Calculated properties

[Stillinger-Weber (force field)] Hg₄SSe₂Te [R3m]: GH = 17.21 GPa, Young's modulus E in the Hill approximation = 46.39 GPa, elastic constant C11 = 73.51 GPa, elastic constant C12 = 39.04 GPa, elastic constant C13 = 37.77 GPa, elastic constant C33 = 82.29 GPa
[rigid-ion Morse (force field)] ZrGeO4 [I41/amd]: cell volume per atom = 11.8 Å3/atom [measured: ZrGeO4 (I41/a): volume 10.41 Å³/atom (diffraction)]